Formula  Space group  Case  Theory  Remark  Result  expt.
indium gold phosphide (InAuP₂)  R3m, #160  -  PET-OMAD-S (machine-learned potential)  without LO-TO splitting  highest zone-center phonon frequency 303 cm-1  -
wurtzite AlP  P63mc  at 1.5 GPa  revPBE  -  computed band gap 2.0 eV  AlP (F-43m) at ambient pressure: band gap 2.45 eV (300 K, indirect)
indium gallium arsenide (In₂GaAs₃)  I4̄m2, #119  lattice fixed to that of In₂GaSb₃  DFT (PBEsol)  -  mean distance to the nearest neighbour 2.747 Å; mean distance from the As site to its 4 nearest neighbours 2.767 Å  -
intermetallic TiW₃  Ama2, #40  -  DFT (PBEsol)  -  density of states within about 0.2 eV of the Fermi level 0.864 states/eV per atom  -
orthorhombic TiNiSi  -  -  CHGNet 0.3.0 (machine-learned potential)  -  volume 13 Å³/atom  volume 13.19 Å³/atom (diffraction)
rock-salt cadmium sulfide  -  -  HSE06@PBE  -  computed band gap 1.1 eV  CdS (wurtzite, P63mc): band gap 2.5 eV (bulk)
ordered In₀.₇₅Ga₀.₂₅P₀.₅As₀.₅  P4̄m2, #115  -  optB86b-vdW  doubtful: it includes the strain energy of another functional's geometry  formation energy -0.2 eV/atom  -
aluminum gallium phosphide (AlGa₂P₃)  I4̄m2, #119  (001) biaxial strain, ε = +3%  GW (G₀W₀@PBE)  -  computed smallest direct gap 1.974 eV  -
W5Co  Cmmm  at 7.5 GPa  DFT-LDA  -  computed band gap 0.0 eV  -
magnesium cadmium zinc oxide (Mg₃CdZn₂O₆)  Pm, #6  -  HSE06@PBE  -  computed band gap 2.9 eV  -
TaSbO₅  I4mm, #107  -  revTPSS  doubtful: it includes the strain energy of another functional's geometry  formation energy -1.8 eV/atom  -
beta-quartz silica  -  -0.75% uniaxial deformation along [11̄00]  DFT (r2SCAN)  doubtful  hole mass (harmonic mean over directions) 2.710 m_e  -
MgAl₂CSi  P3m1, #156  under 3 GPa  DFT-LDA  -  computed band gap 0.0 eV  -
Bi₂Te₃ (bismuth telluride)  R3̄m, #166  (0001) biaxial strain, ε = +1.6%  DFT-LDA  -  energy relative to the unstrained cell 3.554 meV/atom; mean in-plane stress, positive in tension 1.055 GPa  -
BaC2  C2/c  -  PET-OMAD-S (machine-learned potential)  -  volume 23 Å³/atom  -
MnPS₃ (manganese phosphorus trisulfide)  C2/m, #12  (001) biaxial strain, ε = -1.6%  rev-vdW-DF2  -  lattice constant a 5.898 Å; lattice constant b 10.23 Å; lattice constant c 6.728 Å; density 3.114 g/cm³; mean distance to the nearest neighbour 2.139 Å; shortest distance from P to its first shell of neighbours 2.036 Å  MnPS3 (monoclinic layered, C2/m): a = 6.078, b = 10.533, c = 6.789 Å (single crystal, single-crystal XRD, on the paper's own axes)
ordered WS₁.₅Se₀.₅  P3m1, #156  -  rev-vdW-DF2  -  volume 19 Å³/atom  -
intermetallic Ta₂AuPd  Pmmm, #47  -  DFT (r2SCAN)  doubtful: it includes the strain energy of another functional's geometry  formation energy -0.2 eV/atom  -
h-boron nitride  P6₃/mmc, #194  -0.8% uniaxial deformation along [11̄00]  DFT-LDA  -  volume 9 Å³/atom  unstrained BN (P63/mmc): volume 9.04 Å³/atom (diffraction)
palladium nickel silicide (PdNi₃Si₂)  P3̄m1, #164  under 6 GPa  DFT (PBEsol)  -  density of states within about 0.2 eV of the Fermi level 0.537 states/eV per atom  -
antiperovskite Co₃ZnN  -  -  PET-OMat-S (machine-learned potential)  -  longitudinal speed of sound in a polycrystal 6.246 km/s; transverse speed of sound in a polycrystal 3.436 km/s; elastic Debye temperature 520.7 K  -
CuPt-ordered In₀.₅Ga₀.₅Sb  R3m, #160  -  DFT-LDA  -  volume 31 Å³/atom  -
RuZrMo4N6  P3m1  -  DFT (PBE)  -  density 8.765 g/cm³; mean distance to the nearest neighbour 2.158 Å; lattice constant a 2.909 Å; lattice constant c 17.06 Å; mean distance from the Ru site to its 6 nearest neighbours 2.168 Å  -
rutile magnesium fluoride  -  (001) biaxial strain, ε = -2%  HSE06@PBE  -  computed smallest direct gap 9.231 eV  unstrained MgF2 (P42/mnm): optical gap 11.8 eV (single crystal, approximate one-photon absorption edge)